First-principles data

With LDA, we obtain for monoclinic NiPtSiGe (P21, no. 4) ((2+2) SL) a volume of 14 Å³/atom.
Calculations on ZrSnSe2S2 (Cmm2) (4 + 4 superlattice) with PBEsol yield a density of states within about 0.4 eV of the Fermi level of 0.211 states/eV per atom.
Calculations on InAlAs2 (R3m) with PBE yield a density of 4.596 g/cm³, a mean distance to the nearest neighbour of 2.526 Å, a lattice constant a of 4.207 Å, a lattice constant c of 20.63 Å and a mean distance from In to its 4 nearest neighbours of 2.633 Å.
With LDA, we obtain for tetragonal La2SbF2Br (P4mm, no. 99) (remark: doubtful: it includes the strain energy of another functional's geometry) a formation energy of -2.8 eV/atom.
Calculations on HfZrCN (P-6m2) (4 + 4 superlattice) with r2SCAN yield a density of states within about 0.4 eV of the Fermi level of 0.230 states/eV per atom.
Calculations on monoclinic In2AgNaSe4 (Pc, no. 7) ((2+2) SL) with r2SCAN yield a density of 4.805 g/cm³, a mean distance to the nearest neighbour of 2.629 Å, a lattice constant a of 7.312 Å, a lattice constant b of 9.001 Å, a lattice constant c of 7.338 Å and a β of the conventional cell of 104.5 °.
Calculations on a nanosheet of WTe2 (bilayer, 0° twist, Te atop W) with PBE yield a calculated smallest direct gap of 1.063 eV.
Experimentally, BiPtGd (F-43m) has an ordered moment of 7.6 μB (half-Heusler (MgAgAs type), for Gd, 0 K, neutron powder diffraction). With PBE, we obtain for cubic BiPtGd (F-43m, no. 216) a largest spin moment on one atom of 6.801 μB.